KEuPSe4 in P21/m
functional: BEEF-vdW
formation energy: -1.01 eV/atom

hexagonal Ti₅Ge₃ in P6₃/mcm
functional: PBE+D3
formation energy: -0.76 eV/atom
experiment: formation enthalpy = -558.4 kJ/mol (powder, 298 K, Knudsen effusion mass spectrometry)